First-principles data

We ran GGA-PBEsol on Li2NaAuO (P4/mmm) (remark: doubtful: two programs disagree under PBEsol; without LO-TO splitting) and found that its ω_max(Γ) is 452 1/cm.

When Li2CdSnS4 (I-42m, tetragonal) is calculated with r²SCAN (remark: without LO-TO splitting), the ω_max(Γ) is 373 1/cm.

When MgY3N (Pm-3m, cubic) is calculated with GGA-PBEsol (remark: without LO-TO splitting), the ω_max(Γ) is 348 1/cm.

We ran MACE-MPA-0 (machine-learned potential) on B2 CoGa (+2% biaxial strain in the (111) plane) (remark: without LO-TO splitting) and found that its ω_max(Γ) is 218 1/cm.

When Mn2P (I4/mcm, tetragonal) (+1.2% shear strain between [001] and [110]) is calculated with HSE (remark: without LO-TO splitting), the ω_max(Γ) is 517 1/cm.

When In4Al2N3Sb3 (P3m1, trigonal) is calculated with MACE-MPA-0 (machine-learned potential) (remark: without LO-TO splitting), the ω_max(Γ) is 659 1/cm.

We ran HSE on Ti2Rh2AsP (P-4m2, tetragonal) (remark: without LO-TO splitting) and found that its ω_max(Γ) is 337 1/cm.

When MgHgSn2As3P (P1, triclinic) (+1.5% biaxial strain in the (001) plane) is calculated with PET-OMat-S (machine-learned potential) (remark: without LO-TO splitting), the ω_max(Γ) is 316 1/cm.

When BSi2As (I-42d, tetragonal) (+0.75% biaxial strain in the (001) plane) is calculated with r²SCAN (remark: without LO-TO splitting), the ω_max(Γ) is 744 1/cm.

We ran r2SCAN+D3(BJ) on SrO2 (Cmcm, orthorhombic) (remark: without LO-TO splitting) and found that its ω_max(Γ) is 889 1/cm. Experiment gives SrO2 (I4/mmm) a highest zone-centre phonon of 865 cm⁻¹ (powder, Raman).

When Lu3Ag2Al (P-3m1, trigonal) is calculated with PET-OMAD-S (machine-learned potential) (remark: without LO-TO splitting), the ω_max(Γ) is 236 1/cm.

We ran vdW-DF3-opt1 on hcp Fe (P63/mmc) (remark: without LO-TO splitting) and found that its ω_max(Γ) is 342 1/cm.